First-principles data

DFT (PBEsol) run on Pt₃Co₃MoCr₂Ta₃ in P1̄, #2 finished: magnetic moment = 0.14 Bohr magnetons per atom
r2SCAN+rVV10 run on FeMn2CoAl2 in I4/mmm finished: magnetic moment = 1.76 Bohr magnetons per atom
mBEEF run on Cr2SiMoC4 in P3m1, on the lattice of Ti2SiMoC4 finished: magnetic moment = 0.71 Bohr magnetons per atom
r2SCAN+rVV10 run on Co₂YGeAs in Fmm2, #42 finished: magnetic moment = 0.31 Bohr magnetons per atom
WC run on L12 PdNi₃ finished: magnetic moment = 0.58 Bohr magnetons per atom; vs experimental value: Ni0.75Pd0.25 (alloy, Fm-3m): saturation moment per atom = 0.59 μB
r2SCAN+rVV10 run on Cu2WBr6 in R-3 finished: magnetic moment = 0.22 Bohr magnetons per atom
OFR2 run on cubic FeBaO₃ in Pm3̄m, #221 finished: magnetic moment = 0.70 Bohr magnetons per atom; vs experimental value: saturation moment per atom = 0.7 μB (cubic perovskite, powder, in a saturating field, magnetisation)
r2SCAN+rVV10 run on Mn₂Sr₂OTe₂F₂ in I4/mmm, #139, at the lattice parameters of Sr₂Mn₂OSe₂F₂ finished: magnetic moment = 0.00 Bohr magnetons per atom